Calculated properties

formula; space group; case; theory; remark; result; experimental value
CrGeF6; R-3; -; PBEsol+DMFT; -; "largest persistent d-electron local moment in the paramagnet 3.877 μ_B; max. d-shell μ_inst 3.908 μ_B"; -
PtPd5; Cmmm; -; SevenNet-l3i5 (machine-learned potential); -; "G_Hill 56.98 GPa; aggregate Young's modulus Y (VRH) 154.9 GPa; polycrystalline Poisson's ratio ν (Hill average) 0.359; longitudinal wave speed c_L in a polycrystal 4.466 km/s; S-wave velocity of the polycrystalline material 2.091 km/s; Debye temperature Θ_D from the average sound velocity 281.4 K"; -
Tl3In2Cl2Br3; Cm; biaxially strained by +1.2% in the (001) plane; DFT (LDA); -; atomic volume 32.0 A^3/atom; -
InGa5NPAs4; Pmm2; -; MACE-MPA-0 (machine-learned potential); -; enthalpy of formation -0.29 eV atom⁻¹; -
sinoite (disilicon dinitride oxide); -; biaxially strained by +0.8% in the (100) plane; DFT (PBEsol); -; atomic volume 12.1 A^3/atom; unstrained Si2N2O (Cmc21): volume 11.81 Å³/atom (diffraction)
Sc2SnSe4; C2/m; -; DFT (r2SCAN); doubtful; static dielectric constant ε_0 48.7; -
Sn3S2Te4; P3m1; on the lattice of Zr3S2Te4; rVV10; without LO-TO splitting; highest optical phonon frequency at Γ 261 cm^-1; -
Ti6Al2N; Fm-3m; -; DFT (PBEsol); -; "DOS within ~0.2 eV of E_F 1.344 states/eV per atom; G_Hill 34.26 GPa; aggregate Young's modulus Y (VRH) 95.23 GPa; elastic constant C11 151.4 GPa; elastic constant C12 140.6 GPa; elastic constant C44 90.07 GPa"; -
YSc2Cu3O6; C2/m; -; DFT (r2SCAN); -; "highest phonon frequency at q = 0 for the cell used in the calculation 694.7 cm^-1; alloy formation enthalpy from the R-3m parent compounds ScCuO2 and YCuO2 12.48 meV atom⁻¹"; -
Sr2Zr3O8; C2/m; -; rVV10; -; m_e* 1.35 m0; -
Sc2InGaN4; P4mm; -; BEEF-vdW; -; atomic volume 11.6 A^3/atom; -
Ag2SiSe3; Cmc2_1; -; vdW-DF3-opt2; -; atomic volume 24.6 A^3/atom; -
RbLiSe; P4/nmm; on the lattice of KLiSe; DFT (LDA); -; K_0 42 GPa; -
Tl2ZnF4; I4/mmm; -; DFT (LDA); -; harmonic mean of the directional hole effective masses 1.554 m0; -
HfPtCu2; P4/mmm; -; OFR2; -; enthalpy of formation -0.34 eV atom⁻¹; -
InGa3NAs3; Pm; +2% biaxial strain in the (010) plane; hybrid DFT (HSE06); -; calculated band gap E_g 0.00 eV; -
ZrAuPdAl; F-43m; -; DFT (PBEsol); -; "DOS within ~0.2 eV of E_F 0.449 states/eV per atom; average Fermi velocity 5.677 10⁵ m/s; G_Hill 11.41 GPa; aggregate Young's modulus Y (VRH) 33.45 GPa; isotropically averaged Drude plasma energy 4.904 eV; direction-averaged ρλ 12.75 10⁻¹⁶ Ω m²"; -
InS (indium monosulfide); Pnnm; -; DFT (PBEsol); -; static dielectric constant ε_0 18.6; -
Ta2V; P4/nmm; -; HSEsol; -; DOS within ~0.4 eV of E_F 1.037 states/eV per atom; -
Ca2Au2PSb; P3m1; under 1 GPa; hybrid DFT (HSE06); -; lowest ω_opt(Γ) (< 0 if imaginary) 49.68 cm^-1; -
Cd4Zn3S6Se; R3m; biaxially strained by -0.5% in the (0001) plane; DFT (r2SCAN); -; lowest ω_opt(Γ) (< 0 if imaginary) 24.01 cm^-1; -
SrCdO2; Pnma; -; DFT (PBEsol); -; enthalpy of formation -1.96 eV atom⁻¹; -
AlVO4 (aluminum vanadate); Cmcm; -; DD-r2SCANH; -; calculated band gap E_g 5.89 eV; -
InGa3As4; Pmm2; biaxially strained by +1% in the (010) plane; PET-OMAD-S (machine-learned potential); -; "E_strained − E_unstrained 1.784 meV atom⁻¹; ⟨σ_∥⟩ (tension positive) 1.193 GPa"; -